DFT results

PBE predicts that PdCoIr$_2$Si$_8$ (palladium cobalt iridium silicide) (Cmmm) has a calculated band gap of 0.0 eV.
PBEsol predicts that ScAl$_3$O$_6$ (scandium aluminum oxide) (R3) has a calculated band gap of 5.1 eV.
HSE06 predicts that Li2TiGeO5 (P4/nmm) has a calculated band gap of 5.5 eV.
optB88-vdW gives orthorhombic palladium disulfide a calculated band gap of 0.0 eV. Experimentally, it has a band gap of 0.7 eV.
PBEsol predicts that ordered Ge$_{0.75}$Si$_{0.25}$ (C2/m) has a calculated band gap of 0.0 eV.
HSE06@PBE predicts that zinc-blende indium(III) phosphide(110) (8.4 Å slab) has a calculated band gap of 1.8 eV. As measured, bulk InP (F-43m) has a band gap of 1.35 eV (300 K).
PBEsol predicts that ordered In$_{0.5}$Al$_{0.5}$P(100) (P$\bar{4}$m2) (14.0 Å slab) has a calculated band gap of 0.9 eV. In the lab, In0.5Al0.5P (zincblende random alloy, F-43m) shows a smallest direct gap of 2.6 eV (film, low-temperature optical absorption).
PBEsol gives the (100) surface plane of CoAl$_6$ intermetallic (C2/m) (12.9 Å slab) a calculated band gap of 0.0 eV.
HSE06@PBE gives an atomically thin sheet of orthorhombic tin(II) selenide (Pnma) (layer count 4) a calculated band gap of 1.1 eV. Experimentally, SnSe (alpha phase, Pnma) has a band gap of 1.4 eV (few layers, film, 6 layers, 4.2 K, scanning tunneling spectroscopy).
HSE06 gives AlScLuYO$_6$ (R3) a calculated band gap of 6.3 eV.
HSE06 gives zinc-blende ZnSe(110) (F$\bar{4}$3m) (10.1 Å slab) a calculated band gap of 2.8 eV. In the lab, bulk ZnSe (cubic, F-43m) shows a band gap of 2.67 eV (300 K).
PBEsol gives ordered Hf$_{0.75}$Zr$_{0.25}$C (Pm$\bar{3}$m) a calculated band gap of 0.0 eV.
PBEsol predicts that half-Heusler PtMnSb(110) (4.3 Å slab) has a calculated band gap of 0.0 eV.
PBE0@PBE gives ordered Hf$_{0.5}$Zr$_{0.5}$O$_2$ (Pc) a calculated band gap of 6.7 eV.
WC gives the (100) surface plane of TiTaSi$_2$ (titanium tantalum silicide) (Immm) (7.1 Å slab) a calculated band gap of 0.0 eV.
PBEsol gives ZrPtSi2 (Pmc21) a calculated band gap of 0.0 eV.
HSE06@PBE gives wurtzite aluminium nitride(10$\bar{1}$0) (P6$_3$mc) (13.5 Å slab) a calculated band gap of 4.0 eV. In the lab, bulk AlN (P63mc) shows a band gap of 6.0 eV (direct).
PBE0@PBE gives Sb$_2$S$_3$ (antimony(III) sulfide) (Pnma) a calculated band gap of 2.3 eV. Measurements on it find a band gap of 1.7 eV (0 K).
optB88-vdW gives a (101)-oriented slab of BaCu$_2$As$_2$ (barium copper arsenide) (≈8-Å-thick layer, indices in the ordered crystal's lattice basis) a calculated band gap of 0.0 eV.
PBE gives Ag$_2$PAs$_2$Br(100) (Pmn2$_1$) (5.6 Å slab) (remark: doubtful: the cells may differ in a second way, such as a distortion that only some of them made, so their differences needn't come from the stated change) a calculated band gap of 0.3 eV.
HSE06@PBE predicts that theta-aluminium oxide has a calculated band gap of 6.5 eV. In experiments on Al2O3 (C2/m), the band gap is 7.4 eV (θ).
r2SCAN gives alpha-quartz silicon dioxide a calculated band gap of 6.6 eV. Experimentally, SiO2 (P3121) has a band gap of 9.0 eV (quartz, approximate).
PBE predicts that the (010) surface plane of Na$_3$Ag$_2$F$_5$ (sodium silver fluoride) (Immm) (9.7 Å slab) has a calculated band gap of 1.4 eV.
TASK gives ordered Cd$_{0.2}$Mg$_{0.8}$S$_{0.8}$Te$_{0.1}$Se$_{0.1}$ (Pm) a calculated band gap of 3.0 eV.
HSE06+D3(BJ) gives GaSe (gallium(II) selenide) (Cm) a calculated band gap of 1.7 eV. Experimentally, GaSe (phase not stated) has a band gap of 2.02 eV (298 K).
PBEsol predicts that ordered Cd$_{0.2}$Zn$_{0.8}$S$_{0.6}$Se$_{0.4}$ (Cm) has a calculated band gap of 1.2 eV.
r2SCAN gives WGeSn(100) (C2/m) (4.3 Å slab) a calculated band gap of 0.0 eV.
LDA gives hexagonal tungsten silicide(11$\bar{2}$0) (P6$_4$22) (10.0 Å slab) a calculated band gap of 0.0 eV. Experiment gives WSi2 (hexagonal, P6222) a band gap of 0.4 eV (film, thermal gap from intrinsic region above 800 K, metastable phase, sheet resistivity vs temperature).
r2SCAN predicts that VTaAlScO$_8$ (I$\bar{4}$) has a calculated band gap of 2.6 eV.
revPBE gives ordered PbS$_{0.5}$Se$_{0.5}$(11$\bar{2}$0) (R$\bar{3}$m) (4.3 Å slab) a calculated band gap of 1.7 eV. Experiment gives bulk PbS0.5Se0.5 (alloy, Fm-3m) a band gap of 0.33 eV (300 K).
PBEsol gives YRu$_2$P$_2$ (yttrium ruthenium phosphide) (I4/mmm) a calculated band gap of 0.0 eV.
LDA gives an atomically thin sheet of GeBi$_2$Te$_4$ (R3m) (1 layer thick) a calculated band gap of 0.4 eV. In the lab, bulk GeBi2Te4 (alloy, R-3m) shows a band gap of 0.18 eV (10 K, photon-energy-dependent ARPES).